When KAuTe (space group Pmc2₁) is calculated with DFT-PBE, the mean atomic volume is 34.9 Å³ per atom. When KAuTe (P63/mmc) is measured, the volume is 30.36 Å³/atom (diffraction).

When BaZn2Sb2 (space group P-3m1) is calculated with DFT-r2SCAN, the mean atomic volume is 29.1 Å³ per atom.

We ran DFT-HSE06 on BeCN₂ (space group I4̄m2) and found that its mean atomic volume is 9.5 Å³ per atom.

When YFe4Al8 (space group I4/mmm) is calculated with DFT-PBE, the mean atomic volume is 14.6 Å³ per atom.